Simulation summary

the RPA on a reaction (on r2SCAN's orbitals, with some energies from r2SCAN+U) predicts that iron(III) tantalate (I4$_1$md) (remark: from its rivals) has an average discharge voltage to a 1.5 V cutoff vs. Li metal (RPA) of 2.27 V.
DFT-r2SCAN predicts that VNiSi (Pnma) has a crystal density of 6.26 g/cm³, an energy relative to competing phases of -51 meV/atom, a cohesive energy of 5.28 eV/atom and an electronic DOS g(E$_F$) of 0.24 per eV per atom.
PBEsol with the coupling to phonons gives Ta$_3$MoMn$_4$ (Im$\bar{3}$m) a γ of 11.28 mJ/(mol K²).
DFT-r2SCAN gives HfCuAg2 (P4mm) a crystal density of 11.15 g/cm³, a cohesive energy of 4.05 eV/atom and an electronic DOS g(E$_F$) of 0.322 per eV per atom.
DFT-r2SCAN predicts that CoGaB (Immm) has a volume per atom of 11 Å³/atom.
r2SCAN+U gives MnFe6In3GaTiO18 (Pc) (remark: the magnetic order is undecided) a magnetization M of 0.0 μ_B/atom.
r2SCAN+rVV10 predicts that monoclinic Au2UTe6 (gold uranium telluride) (C2/m) has a ΔH$_f$ of -0.3 eV/atom.
PBEsol+DMFT at 600 K with J = 1 eV and a fixed double counting, paramagnetic gives TiMnSi$_4$ (F222) (j: 1.0, double counting: fixed, bands: pbesol, kelvin: 600) a DMFT spectral gap in the paramagnetic state of 0.0 eV, a DMFT mass renormalization of 2.20, a DMFT Sommerfeld coefficient C$_{el}$/T per formula unit of 29.5 mJ/(mol K²), a largest dynamically screened local magnetic moment along a single axis in the paramagnetic phase (DMFT) of 1.08 μ_B and a largest instantaneous local magnetic moment along one axis from DMFT of 2.26 μ_B.
DFT-r2SCAN predicts that La$_2$BN$_3$ (P2$_1$) has a magnetization M of 0.0 μ_B/atom.
DFT-HSE06 gives ZnGa$_2$SnN$_4$ (Pna2$_1$) a theoretical smallest direct gap of 2.06 eV.
DFT-r2SCAN predicts that Mn2RhPt (Pmmm) has a ΔH$_f$ of -0.6 eV/atom.
DD-RSH-CAM with spin-orbit coupling predicts that sodium antimonate (I4$_1$) has a theoretical DD-RSH-CAM minimum direct gap minus fundamental gap of 0.09 eV.
r2SCAN+U predicts that MoO(PO4) (P4/n) has a crystal density of 4.18 g/cm³ and an energy relative to competing phases of -22 meV/atom. In the lab, it shows a density of 4.06 g/cm³ (single crystal, directly measured density).
r2SCAN+rVV10 predicts that Ti$_2$SnO$_5$ (P2$_1$/c) has a ΔH$_f$ of -2.9 eV/atom.
r2SCAN+rVV10 gives Rh$_2$OS$_2$ (P3$_2$21) a ΔH$_f$ of -0.8 eV/atom.
DFT-r2SCAN gives BaAuInO$_4$ (P2/c) a volume per atom of 17 Å³/atom.
DFT-HSE06 predicts that Hg$_2$SiOF$_6$ (Fd$\bar{3}$m) has a theoretical E$_g$ of 2.9 eV.
DFT-r2SCAN predicts that the (10-10) surface of ScMgCCl (P63mc) has a surface energy of 1.0 J m⁻².
r2SCAN+U predicts that CuVO4 (Imma) (no spin) has a ΔH$_f$ of -1.6 eV/atom.
DFT-r2SCAN predicts that the Y$_{12}$Fe$_2$Ru$_3$Pb (110) surface (Immm) has a surface energy of 1.2 J m⁻².
DFT-HSE06 predicts that TlMg2OsO6 (C2) has a magnetization M of 0.0 μ_B/atom.
r2SCAN+U gives LiCoMn$_3$O$_8$ (P2$_1$3) a largest atomic magnetic moment of 2.66 μ_B, a magnetization of 0.80 T and an energy by which FM order is favored over the best competing order of 3 meV per magnetic atom.
r2SCAN+rVV10 gives MnP-type iron arsenide a largest atomic magnetic moment of 1.95 μ_B, a magnetization of 0.00 T, an abs((N_↑ − N_↓)/(N_↑ + N_↓)) at E$_F$ of 0.00 % and an energy by which FM order is favored over the best competing order of -151.7 meV per magnetic atom. In the lab, it shows an ordered moment of 0.5 μB (orthorhombic MnP-type, powder, for Fe, 12 K, neutron diffraction).
r2SCAN+rVV10 predicts that NbVO$_4$F$_2$ (P3) has a ΔH$_f$ of -2.9 eV/atom.
DFT-r2SCAN predicts that BaMnTaN$_3$ (Pnma) has a volume per atom of 15 Å³/atom.
DFT-r2SCAN predicts that the PtCdIn$_2$ (041) surface (Cmcm) has a workfunction of 4.0 eV.
r2SCAN+rVV10 predicts that MgSnSiO5 (Pnnm) has a crystal density of 4.08 g/cm³ and a cohesive energy of 5.60 eV/atom.
DFT-PBEsol predicts that Tm2Te (P63/mmc) has a ΔH$_f$ of -0.8 eV/atom.
r2SCAN+rVV10 predicts that Cr2SiBi (P-1) (remark: the magnetic order is undecided) has a largest atomic magnetic moment of 3.15 μ_B, a magnetization of 0.00 T, an abs((N_↑ − N_↓)/(N_↑ + N_↓)) at E$_F$ of 0.00 % and an energy by which FM order is favored over the best competing order of -190 meV per magnetic atom.
DFT-r2SCAN predicts that CaSi$_2$Sb (P2$_1$) has a ΔH$_f$ of -0.3 eV/atom.
DFT-r2SCAN predicts that the CaYMnC$_2$ (101) surface (Pnma) has a workfunction of 2.8 eV.
DFT-HSE06 gives Cs$_3$FeI$_3$Br$_2$F (Pc) a magnetization M of 0.0 μ_B/atom.